PBE gives hcp Rb an atomic volume of 91.2 Å^3/atom. In the lab, Rb (Im-3m) shows a volume of 88.23 Å³/atom (77 K, diffraction).

PBEsol gives C15 Fe2Hf (space group Fd-3m, cubic) (using the LuFe2 cell parameters) a calculated VBM–CBM gap of 0.00 eV.

PBEsol gives VMoP2 (space group Imm2, orthorhombic) an atomic volume of 13.6 Å^3/atom.

PBEsol gives rock salt SnTe a longitudinal sound speed in the polycrystalline material of 3.678 km/s, a transverse acoustic velocity vT in polycrystalline form of 2.172 km/s and a ΘD (elastic) of 228.3 K. When it is measured, the longitudinal speed of sound is 3250 m/s, or 3.25 km/s (ultrasonic pulse echo), the transverse speed of sound is 1.75 km/s (ultrasonic pulse echo) and the Debye temperature is 130 K (calorimetric, thermodynamic Debye temperature).

SevenNet-l3i5 (machine-learned potential) gives Ti2MnCdO6 (space group R-3, rhombohedral) (R-3 ordered phase, 0% dissimilar pairs) (remark: not the ground state) an atomic volume of 11.8 Å^3/atom.

PBEsol gives face-centered cubic Sr a density of 2.807 g/cm^3, a ⟨dNN⟩ of 4.185 Å, a lattice parameter a of 5.919 Å and a ⟨dNN⟩ (Sr site, 12-fold coordination) of 4.185 Å. In the lab, Sr (Fm-3m) shows a density of 2600 kg/m³ (α, fcc, 293 K) and a = 6.08 Å (fcc, 298 K).

PBEsol predicts that Li7NaO4 (space group Cm, monoclinic) (+1% equibiaxial strain in (010)) has an effective mass of electrons of 0.65 m₀.

r2SCAN gives VZn4InO7 (space group P63/mmc, hexagonal) a magnetic moment per atom of 0.15 Bohr magnetons per atom.

PBEsol predicts that GaSnCu6 (space group Pmm2, orthorhombic) has a lattice parameter a of 4.240 Å, a unit-cell parameter b of 5.339 Å, a lattice constant c of 4.577 Å, a density of 9.129 g/cm^3 and a ⟨dNN⟩ of 2.566 Å.

SevenNet-0 (machine-learned potential) predicts that Sr3Ba3K2 (space group R3m, rhombohedral) has an E_form of 0.08 eV per atom.

LDA gives Pd8PI (space group P-4, tetragonal) a DOS within ~0.2 eV of EF of 0.481 states/eV per atom.

r2SCAN predicts that Al2Zn (space group I4/mmm, tetragonal) (pressurized to 4 GPa) has a DOS within ~0.2 eV of EF of 0.342 states/eV per atom and an average vF of 13.23 10⁵ m/s.

MACE-MPA-0 (machine-learned potential) gives Al2GaYN4 (space group P3m1, trigonal) an E_form of -1.08 eV per atom.

HSE06@PBE gives hexagonal Na3Sb (space group P63/mmc, hexagonal) (+1% uniaxial deformation along [1-100]) a calculated lowest direct band-gap energy E_dir of 1.023 eV. Experiment gives Na3Sb (hexagonal, P63/mmc) a band gap of 1.1 eV (n-type photocathode).

PBEsol gives Ti3NbC4 (space group Pmmm, orthorhombic) (-2.4% equibiaxial strain in (001)) an atomic volume of 9.9 Å^3/atom.

SCAN predicts that VSeTe (space group P3m1, trigonal) (using the MoSeTe cell parameters) has a magnetic moment per atom of 0.33 Bohr magnetons per atom.